## Cr₆Ge₆Zr (101̄1) in P6/mmm, slab thickness = 11.5 Å
r2SCAN+rVV10 results
work function Φ: 4.7 eV

## AlNb₃V₈ in P3m1, neutral aluminum-on-niobium antisite defect (Al_Nb) (next to 1 Al, 3 Nb and 12 V), 36-atom simulation cell
HISS results
near-Fermi-level density of states (DOS, window half-width ≈ 0.4 eV): 0.768 states/eV per atom

## Rh₉Ti₂Zn in P4/mmm, neutral rhodium vacancy (VRh) (site 3 of 4), 48-atom simulation cell
r2SCAN results
near-Fermi-level density of states (DOS, window half-width ≈ 0.4 eV): 0.869 states/eV per atom

## Sc₃Se in Cmcm
r2SCAN results
near-Fermi-level density of states (DOS, window half-width ≈ 0.2 eV): 0.973 states/eV per atom

## Sc₂SeSi (001) in Cmcm, slab thickness = 3.7 Å
PBEsol results
near-Fermi-level density of states (DOS, window half-width ≈ 0.2 eV): 1.154 states/eV per atom

## S₂Te₄Zr₃ in P3m1, substitutional hafnium impurity at the zirconium site (HfZr) (site 2 of 3), 1 of 12 replaced
rVV10 results
substitution energy E_sub: 0.2 eV

## AlMo₆Ti in C2/m, neutral carbon interstitial defect (Cᵢ), 24-atom simulation cell
r2SCAN results
near-Fermi-level density of states (DOS, window half-width ≈ 0.4 eV): 0.618 states/eV per atom

## F₃O₃TeTl₃ in R3
WC results
calculated maximum gap around the Fermi energy: 2.411 eV
calculated E_LUMO − E_HOMO: 2.411 eV

## Pb₄S₅Sn (100) in I4/m, slab thickness = 13.9 Å
HISS+SOC results
electron affinity χ: 4.2 eV

## NbIr in P4/mmm, Cd substituting for Ir, 1 in 16
LDA results
near-Fermi-level density of states (DOS, window half-width ≈ 0.4 eV): 0.766 states/eV per atom

## Ag9Al2Sn in P4/mmm, neutral Ag vacancy (site 2 of 4), 24-atom cell, from the pure elements
WC results
remark: doubtful: it includes the strain energy of another functional's geometry
E_form: 1.1 eV

## Cu₃Ga₂Y in P6₃/mmc, neutral copper vacancy (VCu) (12-fold site), 36-atom simulation cell
r2SCAN results
avg. 1NN radial relaxation around the defect (+ outward, − inward): -0.011 angstrom
maximum host-atom displacement: 0.070 angstrom

## Sr2TiO3F2 in P4/nmm
HSE12s results
calculated bandgap energy: 4.4 eV
expt.: band gap 3.36 eV (powder, 295 K, diffuse reflectance)

## Ba2CuAgAs2 in Amm2
PET-MAD-S 1.6 (machine-learned potential) results
Debye temperature from elastic wave velocities: 198.2 K

## BaPtO3 in P63mc
HSE06 results
average volume per atom: 16 Å³/atom

## AlB2-type HfB2 in P6/mmm, W substituting for Hf, 1 in 8
r2SCAN+SOC results
substitution energy E_sub: 2.9 eV

## Sr2ZnNBi in P21/m
HSE06 results
average volume per atom: 26 Å³/atom

## ScCrO4 in Cmcm, V substituting for Cr, 1 in 6
r2SCAN results
substitution energy E_sub: -2.7 eV

## F₆HgNaRb₂ in Fm3̄m, substitutional oxygen impurity at the fluorine site (OF), 1 of 24 replaced
HSEsol results
remark: doubtful: the cell isn't fully relaxed
near-Fermi-level density of states (DOS, window half-width ≈ 0.4 eV): 0.240 states/eV per atom

## enargite-type Cu₃PSe₄, substitutional hafnium impurity at the copper site (HfCu) (site 1 of 2), 1 of 12 replaced
r2SCAN results
a: 7.769 angstrom
lattice constant b: 6.627 angstrom
unit-cell edge length c: 6.595 angstrom
average bond length at the dopant site (4 nearest neighbors): 2.531 angstrom
per-atom volume change ΔV/V_0: 4.014 %

## Mg₂Pb₂S₃Se in Pm, substitutional bromine impurity at the sulfur site (BrS) (site 3 of 3), 1 of 12 replaced
LDA results
substitution energy E_sub: 0.7 eV

## CaP₂Pd₂ in P2/m, substitutional tantalum impurity at the calcium site (TaCa), 1 of 6 replaced
r2SCAN results
a: 3.972 angstrom
lattice constant b: 4.118 angstrom
unit-cell edge length c: 5.125 angstrom
average bond length at the dopant site (16 nearest neighbors): 3.137 angstrom
per-atom volume change ΔV/V_0: -0.580 %

## FeSi-type RuSi in P213, V substituting for Ru, 1 in 16
r2SCAN results
net spin magnetisation per cell: 3 Bohr magnetons
largest local magnetic moment (spin contribution): 1.756 Bohr magnetons

## Ag₉Cu in P4/mmm
r2SCAN results
heat of formation: 0.0 eV/atom

## Co₄Ge₄VW₃ in Pm
r2SCAN+rVV10 results
near-Fermi-level density of states (DOS, window half-width ≈ 0.4 eV): 0.662 states/eV per atom
mixing energy relative to VCoGe and WCoGe in the Pnma structure: -7.998 meV per atom

## CGa₂V₆ (101) in I4/mmm, slab thickness = 17.6 Å
PBEsol results
surface energy γ: 2.5 J/m^2

## BaI₆SrTl₂ in R3, neutral iodine vacancy (VI) (site 1 of 2), 30-atom simulation cell
HSE06 results
calculated maximum gap around the Fermi energy: 2.582 eV
calculated E_LUMO − E_HOMO: 0.813 eV
net spin magnetisation per cell: 1 Bohr magnetons
largest local magnetic moment (spin contribution): 0.177 Bohr magnetons

## AlLaPt₄Zn₂ (101̄0) in R3̄m, slab thickness = 6.2 Å
HSE06 results
calculated bandgap energy: 0.0 eV

## Al₂BiO₈Sb in Cmmm
r2SCAN results
remark: doubtful
calculated minimum direct band gap: 1.018 eV

## Ga₃Pd (100) in Cmcm, slab thickness = 5.1 Å
r2SCAN+SOC results
remark: doubtful
near-Fermi-level density of states (DOS, window half-width ≈ 0.2 eV): 0.390 states/eV per atom

## La₃Pd₁₂Ti in P4/mmm, neutral palladium vacancy (VPd) (site 5 of 5), 32-atom host supercell, chemical potentials taken from the elemental phases
PBEsol results
E_form: 1.7 eV

## CrGeTa, slab cut parallel to the (101̄0) plane, ≈12-Å-thick layer with the outermost Ta substituted by W, indices in the ordered crystal's lattice basis
PBEsol results
near-Fermi-level density of states (DOS, window half-width ≈ 0.2 eV): 0.580 states/eV per atom
spin polarisation near the Fermi level: -22.81 %
largest local magnetic moment (spin contribution): 2.042 Bohr magnetons